Experiment gives ZnK2Te2 (Ibam) a band gap of 3.0 eV (powder, optical). HSE06 predicts that ZnK2Te2 in C2/c has a calculated width of the largest electronic gap close to E_F of 2.912 eV and a calculated occupied-unoccupied gap of 2.912 eV. TPSSh gives ordered Ga0.25Al0.75Sb in Amm2 a calculated width of the largest electronic gap close to E_F of 1.056 eV and a calculated occupied-unoccupied gap of 1.056 eV. In experiments on GeBi4Te7 (P-3m1), the band gap is 0.21 eV (electrical resistivity). HSE06 gives GeBi4Te7 in P-3m1 a calculated width of the largest electronic gap close to E_F of 0.951 eV and a calculated occupied-unoccupied gap of 0.951 eV. HSE06 predicts that PbFrCO3F in P-6m2 has a calculated width of the largest electronic gap close to E_F of 4.607 eV and a calculated occupied-unoccupied gap of 4.607 eV.